First-principles data

compound; space group; case; functional; remark; result; experimental value
theta-dinickel silicide; P63/mmc; under 15 GPa; LDA; -; electronic density of states near the Fermi level (within about 0.2 eV) 0.514 states/eV per atom; -
rhombohedral ZrNb3C4; R-3m; biaxial ε∥ = +2%, (0001) plane; PBE+rVV10L; -; electronic density of states near the Fermi level (within about 0.2 eV) 0.342 states/eV per atom; -
monoclinic SnSiO4; P21; under 2.5 GPa; rigid-ion Morse (force field); doubtful: it relaxed to a cell whose proportions differ from the given one's by over 8%; volume 11.4 Å³ per atom; -
GaB3As4; P3m1; -; PBEsol; -; volume 15.5 Å³ per atom; -
W3Mo4; R3m; -; EAM (force field); -; bulk elastic modulus 294 GPa; -
orthorhombic Pb2Hf2N3F3; Pmmm; -; PBE; -; volume 15.2 Å³ per atom; -
Ti2VC3; Immm; +0.5% biaxial strain in the (100) plane; PET-OMAD-S (machine-learned potential); -; "E_strained − E_unstrained 0.693 meV/atom; direction-averaged in-plane stress σip (positive for tension) 2.405 GPa"; -
Zn3S2Se; P3m1; -; PBEsol; -; computed Eg (direct) 1.471 eV; -
Ca4FeWO8; Cmmm; -; PBE+U; -; magnetization M 0.00 μB/atom; -
rhombohedral GeSi7; R3m; biaxial ε∥ = -1.6%, (0001) plane; PET-OMat-S (machine-learned potential); -; "E_strained − E_unstrained 6.770 meV/atom; direction-averaged in-plane stress σip (positive for tension) -3.357 GPa"; -
trigonal B3PSb2; P3m1; -; PBEsol; -; "crystallographic density Dx 5.417 g/cc; average nearest-neighbour interatomic distance 2.098 Å; unit-cell edge length a 3.538 Å; c 8.682 Å; average distance from the B site to its 4 nearest neighbors 2.169 Å"; -
cubic LaScAl2O6; Fm-3m; -; r2SCAN; -; volume 10.2 Å³ per atom; -
BaAl2ZrO6; R32; -; rigid-ion Morse (force field); without LO-TO splitting; highest-frequency Γ mode without LO–TO splitting 866 cm-1; -
cubic sodium metatantalate; Pm-3m; sheared by +1.5% between the [110] and [001] axes; r2SCAN+SOC; -; "E_strained − E_unstrained 0.735 meV/atom; shearing stress (τ) 1.284 GPa"; -
hexagonal cesium calcium tribromide (CsCaBr3); P63/mmc; -; PBEsol; -; formation enthalpy -2.10 eV/atom; -
rhombohedral MgCdSn2O6; R3; -; r2SCAN; -; hole conductivity effective mass (directional harmonic mean) 2.241 m0; -
monoclinic Mg3Mn3CoO8; C2/m; -; PBE+U; -; volume 10.5 Å³ per atom; -
trigonal B2NP; P3m1; under 2 GPa; PBEsol; doubtful: the average over energy may be far from the value at the Fermi level itself, and can even change the other way; electronic density of states near the Fermi level (within about 0.4 eV) 0.231 states/eV per atom; -
hexagonal LuMn6Sn4Ge2; P6/mmm; -; optB86b-vdW; -; "electronic density of states near the Fermi level (within about 0.4 eV) 0.595 states/eV per atom; DOS spin polarization near EF -9.97 %; largest single-site spin moment (m_max) 2.155 μ_B"; -
rhombohedral Hf2Ta2NbC5; R-3m; biaxial ε∥ = -1%, (0001) plane; PBE; -; volume 11.4 Å³ per atom; -
Co4OsN4; P-43m; on the lattice of Mg4OsN4; PBE; doubtful; magnetization M 0.81 μB/atom; -
TaMnNiAl; F-43m; on the lattice of TaMnIrAl; LDA; -; magnetization M 0.00 μB/atom; -
monoclinic HgAlInO2Se2; C2; -; PBE+D4; doubtful; hole conductivity effective mass (directional harmonic mean) 0.834 m0; -
tetragonal PbGe7; I-42m; -; PBE; -; volume 26.0 Å³ per atom; -
GeSiO4; P21; -1.5% uniaxial strain along [100]; PBEsol; -; "unit-cell edge length a 4.924 Å; cell length b 5.039 Å; c 7.039 Å; crystallographic density Dx 3.132 g/cc; average nearest-neighbour interatomic distance 1.666 Å; shortest O–neighbor distance in the first coordination shell 1.619 Å"; -
In7GaN8; P3m1; -; PBE; doubtful: it includes the strain energy of another functional's geometry; formation enthalpy 0.09 eV/atom; -
tetragonal K2NiO2; I4/mmm; -; PBEsol; -; "unit-cell edge length a 3.918 Å; c 12.63 Å; crystallographic density Dx 2.892 g/cc; average nearest-neighbour interatomic distance 2.093 Å"; a = 3.953, c = 12.853 Å
trigonal CoCu5Sn6; P-3m1; uniaxially strained by +1% along [1-100]; PBEsol; -; volume 18.0 Å³ per atom; -
trigonal Mg2ZnO3; P-3m1; biaxial ε∥ = -1%, (0001) plane; PBEsol; -; computed Eg (direct) 2.253 eV; -
hexagonal lanthanum trichloride; -; -; MACE-MPA-0 (machine-learned potential); -; volume 27.4 Å³ per atom; -
tetragonal KScTi2O6; P4/mmm; -; MACE-MPA-0+D3(BJ) (machine-learned potential); without LO-TO splitting; highest-frequency Γ mode without LO–TO splitting 880 cm-1; -
trigonal Ge5Si; P3m1; under 0.5 GPa; PBEsol; -; "unit-cell edge length a 3.982 Å; c 9.739 Å; crystallographic density Dx 4.858 g/cc; average nearest-neighbour interatomic distance 2.426 Å; shortest Si–neighbor distance in the first coordination shell 2.400 Å; longest Si bond length in the first coordination shell 2.425 Å"; -